Calculated properties

At the DFT (r2SCAN) level, Ag3Sc2 (I4/mmm) shows a density of states N(E) averaged over approximately E_F ± 0.4 eV of 0.634 states/eV per atom.
At the DFT-PBEsol level, copper iron selenide (P-42m) shows a density of states N(E) averaged over approximately E_F ± 0.4 eV of 0.413 states/eV per atom and a highest spin magnetic moment among all atomic sites of 2.855 μB.
According to hybrid DFT (HSE06), La2Pd4Ge3As (P4mm) has a density of states N(E) averaged over approximately E_F ± 0.4 eV of 0.371 states/eV per atom.
According to DFT (r2SCAN), MoZr3Si2 (Pmc21) has a density of states N(E) averaged over approximately E_F ± 0.4 eV of 0.636 states/eV per atom.
At the DFT-PBEsol level, neutral V_La in Ti2LaSrO6 (I-42m) (40-atom host supercell) (remark: doubtful: the average over energy may be far from the value at the Fermi level itself, and can even change the other way) shows a density of states N(E) averaged over approximately E_F ± 0.4 eV of 0.171 states/eV per atom.
At the vdW-DF level, AlNiRuMn (F-43m) shows a density of states N(E) averaged over approximately E_F ± 0.4 eV of 0.671 states/eV per atom, a spin polarisation in the vicinity of the Fermi level of 64.36 % and a highest spin magnetic moment among all atomic sites of 3.237 μB.
At the DFT (r2SCAN) level, Al4Fe2Sc (I4/mmm) shows a density of states N(E) averaged over approximately E_F ± 0.4 eV of 0.511 states/eV per atom, a spin polarisation in the vicinity of the Fermi level of -14.74 % and a highest spin magnetic moment among all atomic sites of 2.296 μB.
According to MS-PBEl, Pt4SSe5Te2 (P1) has a density of states N(E) averaged over approximately E_F ± 0.4 eV of 0.277 states/eV per atom.
At the hybrid DFT (HSE06) level, neutral In_Al in Al2InY5 (Fmmm) (32-atom host supercell) shows a density of states N(E) averaged over approximately E_F ± 0.4 eV of 0.677 states/eV per atom.
According to GAM, neutral Co_Fe (6-fold site) in Co2Fe (R3m) (24-atom host supercell) has a density of states N(E) averaged over approximately E_F ± 0.4 eV of 1.013 states/eV per atom, a spin polarisation in the vicinity of the Fermi level of -75.79 %, a M_tot per cell of 49.08 μB and a highest spin magnetic moment among all atomic sites of 2.956 μB.
At the hybrid DFT (HSE06) level, neutral V_In in InPt5Ge (P4/mmm) (28-atom host supercell) shows a density of states N(E) averaged over approximately E_F ± 0.4 eV of 0.473 states/eV per atom.
According to DFT (r2SCAN), SnGe2Si5 (P3m1) has a density of states N(E) averaged over approximately E_F ± 0.4 eV of 0.098 states/eV per atom.
At the hybrid DFT (HSE06) level, VSiSb (P4/nmm) shows a density of states N(E) averaged over approximately E_F ± 0.4 eV of 0.155 states/eV per atom.
According to DFT (r2SCAN), BaSrSi3 (Amm2) has a density of states N(E) averaged over approximately E_F ± 0.4 eV of 0.449 states/eV per atom.
At the vdW-DF-C09 level, InTi3N (Cmmm) shows a density of states N(E) averaged over approximately E_F ± 0.4 eV of 0.673 states/eV per atom.
At the hybrid DFT (HSE06) level, Al2MoW5 (P-4m2) shows a density of states N(E) averaged over approximately E_F ± 0.4 eV of 0.331 states/eV per atom, an arithmetic mean of the Voigt and Reuss shear moduli of 156.2 GPa, an aggregate Young's modulus Y (VRH) of 393.0 GPa, an elastic stiffness constant C11 of 548.8 GPa, an elastic stiffness constant C12 of 127.7 GPa and an elastic stiffness constant C13 of 138.7 GPa.
According to DFT (r2SCAN), neutral O_i in Ni3RhLa2Si4 (P-4m2) (30-atom host supercell) has a density of states N(E) averaged over approximately E_F ± 0.4 eV of 0.500 states/eV per atom.
At the DFT-PBEsol level, Ni4PtPd3Co (Fmm2) shows a density of states N(E) averaged over approximately E_F ± 0.4 eV of 1.359 states/eV per atom, a spin polarisation in the vicinity of the Fermi level of -62.08 %, a highest spin magnetic moment among all atomic sites of 2.020 μB and an alloy formation enthalpy from the I4/mmm parent compounds CoPt4Ni4 and CoPd4Ni4 of -4.534 meV per atom.
At the DFT (r2SCAN) level, neutral V_Ga (site 4 of 6) in AlGa3N3P (P3m1) (48-atom host supercell) shows a density of states N(E) averaged over approximately E_F ± 0.4 eV of 0.165 states/eV per atom.
At the DFT (r2SCAN) level, Sb_Pt (6-fold site) in Pt3Se4 (I41/amd) (1 out of 12) shows a density of states N(E) averaged over approximately E_F ± 0.4 eV of 0.355 states/eV per atom.
At the r2SCAN+D3(BJ)-ATM level, a neutral N vacancy (next to 4 Y and 2 Zr) in Y5Zr3N8 (R-3m) (32-atom cell) shows a density of states N(E) averaged over approximately E_F ± 0.4 eV of 0.233 states/eV per atom.
At the DFT (r2SCAN) level, Au_Ag in Ag3Sr7 (P63mc) (1 out of 12) shows a density of states N(E) averaged over approximately E_F ± 0.4 eV of 0.830 states/eV per atom.
At the r2SCAN+SOC level, Al8C3N4 (R-3m) shows a density of states N(E) averaged over approximately E_F ± 0.4 eV of 0.080 states/eV per atom.
At the DFT-PBEsol level, Ir substituting for Nb (6-fold site) in Nb3Si2 (P4/mbm) (16.7% Ir) (remark: doubtful: the average over energy may be far from the value at the Fermi level itself, and can even change the other way) shows a density of states N(E) averaged over approximately E_F ± 0.4 eV of 0.633 states/eV per atom.
According to r2SCAN+D3(BJ), In substituting for Nb (site 2 of 2) in NbSe2 (P63/mmc) (1 in 12) has a density of states N(E) averaged over approximately E_F ± 0.4 eV of 0.569 states/eV per atom.
At the DFT (LDA) level, cubic spinel V2MgO4 (remark: not the ground state) shows a density of states N(E) averaged over approximately E_F ± 0.4 eV of 0.689 states/eV per atom, a spin polarisation in the vicinity of the Fermi level of 66.28 % and a highest spin magnetic moment among all atomic sites of 1.634 μB. In experiments on it, the ordered moment is 0.47 μB (for V, the component along c, at a low temperature, by neutron diffraction, on a single crystal).
At the r2SCAN+SOC level, AlGa3Pd4Sr2 (P-4m2) shows a density of states N(E) averaged over approximately E_F ± 0.4 eV of 0.498 states/eV per atom.
According to DFT (r2SCAN), ZnNiCoZr (I-4m2) (remark: doubtful: the cells may differ in a second way, such as a distortion that only some of them made, so their differences needn't come from the stated change) has a density of states N(E) averaged over approximately E_F ± 0.4 eV of 0.678 states/eV per atom.
At the hybrid DFT (HSE06) level, Al substituting for Si in YSi2 (P6/mmm) (1 in 24) shows a density of states N(E) averaged over approximately E_F ± 0.4 eV of 0.431 states/eV per atom.
At the r2SCAN+SOC level, Ru3Ta5 (P4/mmm) shows a density of states N(E) averaged over approximately E_F ± 0.4 eV of 0.958 states/eV per atom.
At the MS-B86bl level, La_Y in Ga2Zn2Y (I4/mmm) (20% La doping) (remark: doubtful: differences from other cells or methods may come from unequal k-meshes, smearings or other settings) shows a density of states N(E) averaged over approximately E_F ± 0.4 eV of 0.272 states/eV per atom.
At the r2SCAN+SOC level, a neutral W-on-Ta antisite (12-fold site) in Ta2NbW5 (Pmm2) (32-atom cell) shows a density of states N(E) averaged over approximately E_F ± 0.4 eV of 0.717 states/eV per atom.